Simulation summary

## CdZn2S2Se (space group I-4m2)
HSE06 results
calculated Eg: 2.5 eV

## As3Ga5InP3 (space group Cm)
GW (G0W0 from PBE) results
calculated Eg: 1.4 eV

## Mo2SSe2Te (space group P3m1), -1.6% biaxial strain in the (0001) plane
GW (G0W0 from PBE) results
calculated Eg: 0.9 eV

## stibiocolumbite (NbO4Sb), +1% biaxial strain in the (001) plane
r²SCAN+rVV10 results
calculated Eg: 2.9 eV
experiment: unstrained NbO4Sb (Pna21): band gap 3.1 eV (powder)

## Cd3Se2Te2Zn (space group Cmm2), +0.5% biaxial strain in the (010) plane
PBEsol results
calculated Eg: 0.3 eV

## ordered GaTe0.25Se0.75 (space group P3m1), +1.6% biaxial strain in the (0001) plane
HSE06@PBE results
calculated Eg: 0.7 eV

## selenium (space group P3121), -2.25% biaxial strain in the (0001) plane
HSE06 results
calculated Eg: 0.9 eV
experiment: unstrained Se (P3121): band gap 1.86 eV

## LuYGa2O6 (space group P4/mmm)
HSE06@PBE results
calculated Eg: 4.7 eV

## Hf3ZrO8 (space group I-42m)
PBEsol results
calculated Eg: 4.4 eV

## vanadium dioxide(R)
HSE03 results
calculated Eg: 0.0 eV
experiment: VO2 (P21/c): band gap 0.6 eV

## AlIn2N3 (space group I-4m2), on the lattice of Ga2AlN3
PBEsol results
calculated Eg: 1.1 eV

## scheelite hafnium germanate
PBEsol results
calculated Eg: 4.2 eV

## Al3B5N8 (space group Cm)
revTPSS results
calculated Eg: 1.8 eV

## RbNbCl6, sheet
HSE06@PBE results
calculated Eg: 3.8 eV

## Al5AsInSb5 (space group Cm)
PBE results
calculated Eg: 0.5 eV

## O6SnSr2Zr (space group I4/m), +0.8% uniaxial strain along [001]
HSE06@PBE results
calculated Eg: 6.0 eV

## PtMoSeTe3, sheet
HSE06 results
calculated Eg: 0.0 eV

## α-tin monoxide (space group P4/nmm)
LDA results
calculated Eg: 0.2 eV
experiment: band gap 0.7 eV (indirect, optical absorption)

## InN2Y (space group R-3m)
LDA results
calculated Eg: 1.9 eV

## Mo4SSe7 (space group Cm), at 3 GPa
PBE0@PBE results
calculated Eg: 1.6 eV

## Ge3Rh2Zn (space group Fmm2)
PBE results
calculated Eg: 0.0 eV

## ordered W0.5Mo0.5Se2, atomically thin sheet, +1% biaxial strain in its plane
HSE06 results
calculated Eg: 1.9 eV

## GeN4Sn2 (space group I-42d), at 16 GPa
LDA results
calculated Eg: 1.6 eV

## CdZnSe2 (space group Cm), -0.8% biaxial strain in the (001) plane
HSE06@PBE results
calculated Eg: 1.8 eV
experiment: unstrained CdZnSe2 (alloy, F-43m): band gap 2.1 eV (experimental value quoted from Adachi's 2009 compilation)